First-principles data

[DFT-r2SCAN] beta-Si₃N₄, (0001) surface, 5.8 Å thin film: computed band gap = 2.8 eV; vs expt.: bulk Si3N4 (amorphous): band gap = 5.0 eV (298 K)
[RPBE] tantalum niobium telluride (TaNbTe₈) (P422, #89), (100) surface, 13.0 Å thin film: computed band gap = 0.0 eV
[DFT-r2SCAN] Ti, slab cut parallel to the (0001) plane, around 12 Å in thickness: computed band gap = 0.0 eV
[DFT-HSE06] B₂CTe, two-dimensional structure: computed band gap = 0.0 eV
[DFT-PBEsol] monoclinic WMgO₄, (001) surface, 7.4 Å thin film: computed band gap = 2.8 eV; vs expt.: bulk WMgO4 (P2/c): band gap = 4.95 eV (77 K, excitation threshold of thermally stimulated luminescence)
[HSE06@PBE] Bi₂Sb₂SeS₃Te₂, two-dimensional structure: computed band gap = 1.6 eV
[PBE+D3(BJ)] CSi₃ (P3m1, #156), (11-20) surface, 3.4 Å thin film: computed band gap = 0.2 eV
[DFT-PBEsol] ferroelectric TaLiO₃ (R3c, #161), (11-20) surface, 5.1 Å thin film: computed band gap = 3.9 eV; vs expt.: bulk TaLiO3 (R3c): band gap = 4.8 eV
[HSE06@PBE] thortveitite-type Y₂Si₂O₇, (110) surface, 10.8 Å thin film: computed band gap = 5.9 eV
[HSEsol] Sb₂OTe₂ (C2/m, #12), two-dimensional structure, 1L: computed band gap = 1.4 eV
[WC] rock-salt SnTe, (001) surface, 9.4 Å thin film: computed band gap = 0.2 eV; vs expt.: bulk SnTe (Fm-3m): band gap = 0.2 eV
[HSE06@PBE] SnSiO4 (Pc), (010) surface, 16.0 Å film: computed band gap = 4.5 eV
[DFT-PBEsol] baddeleyite-type NbNO, (001) surface, 10.2 Å thin film: computed band gap = 1.6 eV; vs expt.: NbNO (P21/c): band gap = 2.1 eV (film)
[DFT-PBE] tin antimonide (SnSb) (Pmna, #53), (100) surface, 12.0 Å thin film: computed band gap = 0.0 eV; vs expt.: bulk SnSb (alloy, R-3m): band gap = 0 eV (metallic, no gap)
[DFT-PBE] MgLa2TiO6 (P21/c), (010) surface, 5.7 Å film: computed band gap = 3.2 eV
[HSE06+D3(BJ)] rhombohedral Sb₂Se₃ (R-3m, #166), two-dimensional structure, 2L (remark: doubtful: the step to a band edge, which was taken from another method's bands, may not hold here): computed band gap = 0.5 eV; vs expt.: bulk Sb2Se3 (Pnma): band gap = 1.15 eV